{"formula": "CdPdIr2O6 (cadmium palladium iridium oxide)", "sg": "No. 65", "xc": "DFT-r2SCAN", "remark": "the magnetic order is undecided", "magnetic moment per atom [μB/atom]": 0.00}
{"formula": "ZrCo3B2 (zirconium cobalt boride)", "sg": "No. 191", "xc": "DFT-r2SCAN", "density [g/cm^3]": 7.90, "cohesive energy Ec [eV/atom]": 5.82, "electronic DOS g(EF) [per eV per atom]": 0.43}
{"formula": "Na2PtH2 (sodium platinum hydride)", "sg": "No. 71", "xc": "DFT-r2SCAN", "resistivity ρ at 300 K [micro-ohm cm]": 9.0}
{"formula": "PbCu2O2 (lead copper oxide)", "sg": "No. 15", "xc": "DFT-HSE06", "calculated smallest direct band-gap energy Eg,dir [eV]": 1.72, "measured": "band gap = 1.7 eV (powder, optical measurement)"}
{"formula": "Sn3(PO4)F3", "sg": "R3", "xc": "DFT-r2SCAN", "density [g/cm^3]": 4.41, "E_compound − E_competing phases [meV/atom]": -9, "cohesive energy Ec [eV/atom]": 4.64}
{"formula": "RbInSi2S6", "sg": "P1", "xc": "r2SCAN+rVV10", "density [g/cm^3]": 3.08, "E_compound − E_competing phases [meV/atom]": -26, "cohesive energy Ec [eV/atom]": 4.13}
{"formula": "LuPt2Si (lutetium platinum silicide)", "sg": "No. 62", "xc": "r2SCAN, from the Fermi surface", "mean plasma energy ħω_p [eV]": 3.14}
{"formula": "In2ZrS4Br2", "sg": "No. 12", "xc": "r2SCAN+rVV10", "atomic volume [Å³/atom]": 25.2}
{"formula": "Sr-Mg-Pd compound SrMg2Pd", "sg": "No. 63", "xc": "DFT-r2SCAN", "spectrally averaged (700–1350 nm) volume-normalised absorption of a small nanosphere in water [μm² per μm³]": 4.3, "spectrally averaged (400–700 nm) volume-normalised absorption of a small nanosphere in water [μm² per μm³]": 33.9}
{"formula": "W-Fe-Sn compound WFeSn", "sg": "No. 216", "xc": "DFT-r2SCAN", "magnetic moment per atom [μB/atom]": 0.00}
{"formula": "NaHSe", "sg": "No. 26", "xc": "DFT-r2SCAN", "formation energy per atom [eV/atom]": -0.67, "measured": "NaHSe (phase not stated): formation enthalpy = -27.8 kcal/mol (298 K)"}
{"formula": "GeB5O7F3", "sg": "No. 9", "xc": "DFT-PBEsol", "atomic volume [Å³/atom]": 10.6}
{"formula": "ScSiB3O8", "sg": "No. 14", "xc": "DFT-HSE06", "calculated smallest direct band-gap energy Eg,dir [eV]": 5.64}
{"formula": "Ba3SbI3", "sg": "No. 47", "xc": "r2SCAN+rVV10", "atomic volume [Å³/atom]": 48.6}
{"formula": "LiIrSe2 (lithium iridium selenide)", "sg": "No. 164", "xc": "DFT-r2SCAN", "remark": "without LO-TO splitting", "highest Γ-point phonon frequency [1/cm]": 284}
{"formula": "LiBiO2 (lithium bismuth oxide)", "sg": "No. 72", "xc": "DFT-r2SCAN", "density [g/cm^3]": 7.17, "E_compound − E_competing phases [meV/atom]": 6, "cohesive energy Ec [eV/atom]": 3.98}
{"formula": "ordered Nb6Sn0.5Ge0.5Sb", "sg": "No. 202", "xc": "linear response in r2SCAN", "electron-phonon coupling parameter λel-ph": 1.33}
{"formula": "Hg2Pt3O8", "sg": "R-3m", "xc": "DFT-r2SCAN", "atomic volume [Å³/atom]": 13.4}
{"formula": "half-Heusler LiCdAs", "sg": "No. 216", "xc": "DFT-HSE06", "calculated band-gap energy [eV]": 0.69}
{"formula": "LiTh2N3 (lithium thorium nitride)", "sg": "No. 71", "xc": "DFT-HSE06", "calculated smallest direct band-gap energy Eg,dir [eV]": 1.08}
{"formula": "Ra2Rh5B4", "sg": "Fmmm", "xc": "DFT-r2SCAN", "formation energy per atom [eV/atom]": -0.41}
{"formula": "Al2SnS4 (aluminum tin sulfide)", "sg": "No. 79", "xc": "r2SCAN+rVV10", "atomic volume [Å³/atom]": 22.9}
{"formula": "Sc2ReC2N", "sg": "P63/mmc", "xc": "DFT-r2SCAN", "density [g/cm^3]": 8.00, "E_compound − E_competing phases [meV/atom]": 9, "cohesive energy Ec [eV/atom]": 6.95, "electronic DOS g(EF) [per eV per atom]": 0.05}
{"formula": "ThGe", "sg": "Fm-3m", "xc": "DFT-r2SCAN", "resistivity ρ at 300 K [micro-ohm cm]": 37.3}
{"formula": "TaWRh2Si2 (tantalum tungsten rhodium silicide)", "sg": "No. 11", "xc": "time-dependent LDA", "energy of the dominant peak in the electron energy-loss spectrum from time-dependent DFT [eV]": 23.6}
{"formula": "LiScSe2 (lithium scandium selenide)", "sg": "No. 156", "case": "element: Li", "xc": "PET-MAD, harmonic (on a structure that the potential relaxed and DFT didn't)", "MLIP-predicted lowest ω_opt(Γ) (< 0 if imaginary) [1/cm]": 110, "ML-potential frequency of the top Gamma-point phonon excluding the LO shift [1/cm]": 372, "lowest cell-doubling zone-boundary phonon frequency (MLIP, imaginary modes shown as negative) [1/cm]": 14, "most negative phonon frequency (MLIP, 0 if no imaginary modes) [1/cm]": 0, "MLIP maximum phonon frequency [1/cm]": 423, "average phonon frequency from a machine-learning interatomic potential [1/cm]": 188}
{"formula": "Sc6CoTe2", "sg": "P-62m", "xc": "r2SCAN+rVV10", "atomic volume [Å³/atom]": 21.4}
{"formula": "H5IO3", "sg": "No. 4", "case": "element: I", "xc": "r2SCAN+D4 with spin-orbit coupling", "electric field gradient Vzz at the I site [10²¹ V/m²]": 190.15, "I quadrupolar asymmetry parameter ηQ": 0.01, "CQ(¹²⁷I) [MHz]": 3163.3, "frequency of the upper ¹²⁷I NQR line [MHz]": 949.0}
{"formula": "TlAcSe2", "sg": "P63/mmc", "xc": "DFT-r2SCAN", "static dielectric constant ε0": 19.8}
{"formula": "NiPdSb2 (nickel palladium antimonide)", "sg": "No. 164", "xc": "DFT-PBEsol", "magnetic moment per atom [μB/atom]": 0.00}
{"formula": "Rb2ZnTiO4", "sg": "Cmc21", "xc": "DFT-r2SCAN", "atomic volume [Å³/atom]": 18.1}
{"formula": "NaScS2 (sodium scandium sulfide)", "sg": "No. 166", "case": "temperature: 300, bands: hse06, doping: 18", "xc": "r2SCAN's bands fitted to HSE06's (without spin-orbit coupling)", "input band gap at the HSE06 level (below zero for overlapping bands) [eV]": 2.74}